Simulation summary

hybrid DFT (HSE06) run on ZrMoNi2Ge4 in P4mm finished: density of states within about 0.2 eV of the Fermi level = 0.285 states/eV per atom, spin polarisation near the Fermi level = -14.55 %, largest spin moment on one atom = 0.562 μB
DFT (PBEsol) run on Pb2CaSbBr2Cl in P4/mmm, No. 123 finished: formation energy = -1.00 eV per atom
PET-MAD-S 1.6 (machine-learned potential) run on Y6WO12 in R-3, +2.4% uniaxial strain along [0001] (remark: without LO-TO splitting) finished: highest zone-center phonon frequency = 774 cm⁻¹
r²SCAN+D3(BJ)-ATM run on KHI2 in I4/mcm, No. 140, +3% (001) biaxial strain finished: mean electronic relative permittivity = 3.235, long-wavelength refractive index (mean over directions) = 1.799, birefringence (extraordinary less ordinary index) = -0.248
DFT (PBEsol) run on W5Ta4 in C2/m, on the lattice of W5Mo4 finished: lowest optical phonon at the zone centre (negative if imaginary) = 92.36 cm⁻¹
DFT (PBEsol) run on B3 AgBr finished: bulk modulus = 37 GPa [measured: AgBr (rock salt, Fm-3m): bulk modulus = 40.6 GPa (single crystal, from stiffness constants)]
DFT (r2SCAN) run on MoNiAl2 in Fm-3m, No. 225, (001) biaxial strain, ε∥ = +3%, ε⊥ = 0 finished: density of states within about 0.2 eV of the Fermi level = 0.860 states/eV per atom, mean Fermi velocity = 3.791 10⁵ m/s, Drude plasma energy (mean over directions) = 5.451 eV, Drude plasma energy (in the basal plane) = 5.513 eV, Drude plasma energy (along c) = 5.326 eV, resistivity times mean free path, ρλ (mean over directions) = 7.455 10⁻¹⁶ Ω m²
MACE-MPA-0 (machine-learned potential) run on MoRh2Cu in I4/mmm, No. 139 finished: lowest optical phonon at the zone centre (negative if imaginary) = 140.7 cm⁻¹
SevenNet-0 (machine-learned potential) run on AlCu in P6/mmm, No. 191 finished: volume = 15.4 Å³ per atom [measured: AlCu (C2/m): volume = 14.03 Å³/atom (diffraction)]
DFT (LDA) run on Zn3SeS2 in Cc, No. 9 (remark: doubtful: it includes the strain energy of another functional's geometry) finished: formation energy = -0.82 eV per atom
N12 run on La2ScCu in P4mm finished: volume = 26.6 Å³ per atom
hybrid DFT (HSE06) run on Cs3RbTeHI in I4mm, No. 107 finished: volume = 47.1 Å³ per atom
MACE-MPA-0 (machine-learned potential) run on AuGeTe4 in C2/m, No. 12, +1.2% (010) biaxial strain finished: energy relative to the unstrained cell = 1.967 meV/atom, mean in-plane stress, positive in tension = 0.351 GPa
PET-OMat-S (machine-learned potential) run on NaAgHgGeSSe3 in P1, +2% biaxial strain in the (010) plane finished: lowest optical phonon at the zone centre (negative if imaginary) = 21.75 cm⁻¹
SevenNet-l3i5 (machine-learned potential) run on PbFe2S4 in I4/m, No. 87 (remark: doubtful: it relaxed to a cell whose proportions differ from the given one's by over 8%; without LO-TO splitting) finished: highest zone-center phonon frequency = 484 cm⁻¹
MACE-MPA-0 (machine-learned potential) run on Be2Mg2STe3 in P-4m2, No. 115 finished: bulk modulus = 48 GPa
DFT (r2SCAN) run on Hg3Be3Se4Te2 in P3m1, No. 156 finished: density = 6.689 g/cm³, mean distance to the nearest neighbour = 2.406 Å, lattice constant a = 4.083 Å, lattice constant c = 20.63 Å, mean distance from the Hg site to its 4 nearest neighbours = 2.681 Å
hybrid DFT (HSE06) run on BaSrCu3O5 in Amm2, No. 38 finished: computed band gap = 0.00 eV
DFT (PBEsol) run on Ca2SeH2 in I4/mmm, No. 139 (remark: doubtful) finished: mean electron effective mass = 0.44 electron masses
DFT (r2SCAN) run on InAl4P4Sb in R3m finished: hole mass (harmonic mean over directions) = 0.289 m_e
DFT (PBEsol) run on YAgSe2 in P-3m1, No. 164 (remark: doubtful) finished: mean electronic relative permittivity = 11.43, long-wavelength refractive index (mean over directions) = 3.380
DFT (PBEsol) run on Ti2MnB2 in Cmmm, No. 65 finished: elastic Debye temperature = 786.9 K
DFT (PBEsol) run on MgTiO3 in R32 (remark: without LO-TO splitting) finished: highest zone-center phonon frequency = 759 cm⁻¹ [measured: MgTiO3 (R-3): highest zone-centre phonon = 714 cm⁻¹ (powder, 293 K, Raman spectroscopy)]
DFT (r2SCAN) run on Mg2YBiO6 in R3, No. 146 finished: volume = 12.2 Å³ per atom